| Crystal | Space group | Functional | Remark | E_f [eV per atom] | expt. |
|---|---|---|---|---|---|
| MgTiO3 (magnesium metatitanate) | #140 | LDA | doubtful: it includes the strain energy of another functional's geometry | -3.0 | MgTiO3 (R-3): formation enthalpy -1570 kJ/mol (298 K, Kubaschewski's thermochemical tables) |
| Sr2PbZrO6 | Fm-3m | PBEsol | - | -2.5 | - |
| MnNi2P | #225 | PBEsol | - | -0.2 | - |
| AlNi2Sb | #31 | LDA | doubtful: it includes the strain energy of another functional's geometry | -0.3 | - |